Calculated properties

According to r2SCAN+rVV10, C10H12N4O5 (space group P-1) has a calculated band gap of 4.62 eV.

According to DFT-HSE06, C11H14N2O7S (space group P21) has a calculated band gap of 4.89 eV.

At the DFT-r2SCAN level, Cd2NaO4Tl (space group I4/mmm) shows a calculated band gap of 0.14 eV.

At the DFT-r2SCAN level, Ag2Au4Sr3 (space group C2/m) shows a calculated band gap of 0.00 eV.

According to DFT-HSE06, FrCa2Ta3O10 (space group P4/mmm) has a calculated band gap of 3.64 eV.

According to DFT-HSE06, C40H28CuN2O6 (space group P-1) has a calculated band gap of 2.23 eV.

According to DFT-HSE06, CuNa3Se4Sn (space group P2_1/c) has a calculated band gap of 1.77 eV. In experiments on CuNa3Se4Sn (phase not stated), the band gap is 2.07 eV (single crystal).

At the DFT-HSE06 level, Bi2Cl9Rb3 (space group P321) shows a calculated band gap of 3.94 eV.

According to DFT-HSE06, HKPo (space group Pm) has a calculated band gap of 0.00 eV.

At the r2SCAN+rVV10 level, CuIP4Se4 (space group Cmce) shows a calculated band gap of 1.81 eV.

At the DFT-HSE06 level, H6O6Rb2Sn (space group R-3) shows a calculated band gap of 5.63 eV.

According to DFT-r2SCAN, AgAu3Ge4La2 (space group P-4m2) has a calculated band gap of 0.00 eV.

At the DFT-r2SCAN level, CsRhF6 (space group R-3) shows a calculated band gap of 0.35 eV.

At the DFT-r2SCAN level, Na5EuNbP4 (space group Cc) shows a calculated band gap of 0.21 eV.

At the DFT-HSE06 level, Al4Fe2O18Si5 (space group Cccm) shows a calculated band gap of 4.16 eV.

According to DFT-HSE06, Ag3F6S (space group Cmc2_1) has a calculated band gap of 0.00 eV.

At the DFT-HSE06 level, Y3TaO7 (space group P-1) shows a calculated band gap of 5.23 eV.

At the DFT-HSE06 level, Sr5Ru2N6 (space group C2/c) shows a calculated band gap of 0.35 eV.

According to DFT-r2SCAN, Co2MgZr2 (space group Immm) has a calculated band gap of 0.00 eV.

At the r2SCAN+U level, Ba2FeHfO6 (space group Fm-3m) shows a calculated band gap of 0.00 eV.

According to GW (G0W0 from r2SCAN), MoSSe (space group P-3m1) has a calculated band gap of 1.21 eV. As measured, MoSSe (P3m1) has a band gap of 1.96 eV (film, 1 layer, 13 K, scanning tunnelling spectroscopy).

According to DFT-HSE06, BaFe2Nb2O24P6 (space group P2_1/c) has a calculated band gap of 4.03 eV.

According to DFT-HSE06, LiNiS3U (space group P2_1/m) has a calculated band gap of 1.13 eV.

According to DFT-r2SCAN, CaAu2SnGe (space group P4/nmm) has a calculated band gap of 0.00 eV.

At the DFT-r2SCAN level, La2Pd4PtGe3 (space group P-4m2) shows a calculated band gap of 0.00 eV.

According to r2SCAN+rVV10, HfRb2Se6Y2 (space group C2/m) has a calculated band gap of 1.93 eV.

According to DFT-HSE06, GeMgO8P2 (space group C2/m) has a calculated band gap of 5.52 eV.

According to DFT-HSE06, H10Pu4Th (space group I4/mmm) has a calculated band gap of 0.00 eV.

According to DFT-HSE06, CrF6Hg3O2 (space group C2/m) has a calculated band gap of 2.52 eV.

At the DFT-HSE06 level, BaCu2Te2 (space group Fddd) shows a calculated band gap of 1.39 eV.

According to DFT-HSE06, C2CaO4 (space group Pmna) has a calculated band gap of 4.93 eV.

At the DFT-r2SCAN level, Pr3Au6Sn5 (space group Pmmn) (remark: 4f levels left out) shows a calculated band gap of 0.00 eV.